## K2GeTe4 (P21/c)
HSEsol results
ΔHf: -0.6 eV per atom

## Th8C7 (Fm-3m, No. 225)
r2SCAN results
ΔHf: -0.4 eV per atom

## MgRh2P (Pnma)
r2SCAN results
reaction energy for release of solid Mg: 0.61 eV per Mg atom
first-step mass loss due to Mg release: 9.3 %

## CoIn2O4 (Fd-3m)
r²SCAN+U results
incompressibility: 157 GPa

## ordered Mg0.8Hg0.2O (C2/m, No. 12)
G0W0 from r²SCAN results
smallest direct energy gap from single-shot GW with r²SCAN orbitals and eigenvalues: 4.21 eV
difference between the direct and fundamental band gaps (G0W0 from r2SCAN): 0.65 eV

## LiYAsH (P4/nmm)
diffusion Monte Carlo on cohesion (with LDA's fixed nodes, against r²SCAN+rVV10) results
change in cohesive energy on going from DFT to diffusion QMC: -0.06 eV per atom

## Ag2BeSiTe4(121) surface (I-4, No. 82)
r2SCAN results
surface energy γ: 0.4 J/m²

## CuN3 (I41/amd)
r²SCAN+rVV10 results
ΔHf: 0.6 eV per atom
measured: formation enthalpy 0.728 eV per atom

## BaBi2O4 (C2/m, No. 12)
r2SCAN results
net magnetic moment μ: 0.0 μB/atom

## eta-trimanganese dinitride(114) surface
r2SCAN results
vacuum work function: 3.7 eV

## Y2Ga2SnGe2O12 (P-1, No. 2), treated as non-magnetic
r²SCAN+U+rVV10 results
ΔHf: -2.5 eV per atom

## Ni4Sb (I4/m, No. 87)
PBEsol+DMFT at 600 K with a fixed double counting, paramagnetic results
PM-state E_gap (DMFT): 0.0 eV
m*/m_band (DMFT): 1.56
DMFT Sommerfeld coefficient Cel/T per formula unit: 14.4 mJ/(mol K²)
largest instantaneous local magnetic moment along one axis from DMFT: 0.98 μB
largest screened local moment along one axis from paramagnetic DMFT: 0.12 μB

## Re2Be (I4/mcm, No. 140)
r²SCAN+DMFT at 600 K with a fixed double counting, paramagnetic results
PM-state E_gap (DMFT): 0.0 eV
m*/m_band (DMFT): 1.08
instantaneous local moment (DFT+DMFT): 1.659 μB

## melilite-type distrontium magnesium disilicate(101) surface
r2SCAN results
ionisation energy: 5.4 eV

## Th5AsS4 (Immm, No. 71)
r2SCAN results
modulus of elasticity in shear: 41 GPa
elastic modulus: 111 GPa

## YMoF6 (R-3)
r2SCAN results
modulus of elasticity in shear: 13 GPa
elastic modulus: 21 GPa